First-principles data

RPBE run on Re (space group P63/mmc) finished: cohesive energy = 7.05 eV per atom [observed: Re (hexagonal close-packed, P63/mmc): cohesive energy = 791 kJ/mol (enthalpy of sublimation)]
r²SCAN+rVV10 run on Ag (space group Fm-3m) finished: cohesive energy = 3.17 eV per atom [observed: cohesive energy = 2.96 eV per atom (with the zero-point energy taken out)]
DFT (PBEsol) run on Nb (space group Im-3m) finished: cohesive energy = 7.70 eV per atom [observed: cohesive energy = 722 kJ/mol (heat of sublimation)]